Computed values

- SiS2 in Pna21: rev-vdW-DF2 (remark: without LO-TO splitting) highest zone-center phonon frequency 549 cm-1; vs expt.: SiS2 (bulk chain structure of edge-sharing tetrahedra, Ibam): highest zone-centre phonon 630 cm⁻¹ (Raman)
- ordered Sn0.25Ge0.125Si0.625 in P3m1: r2SCAN meta-GGA (remark: without LO-TO splitting) highest zone-center phonon frequency 459 cm-1
- AlGa2B3N2P4 in Cm, -0.75% biaxial strain parallel to (001): DFT (PBEsol) (remark: without LO-TO splitting) highest zone-center phonon frequency 929 cm-1
- FeNaCs2Cl6 double perovskite: DFT (PBEsol) (remark: without LO-TO splitting) highest zone-center phonon frequency 284 cm-1; vs expt.: highest zone-centre phonon 299.7 cm⁻¹ (single crystal, 110 K, polarised Raman scattering)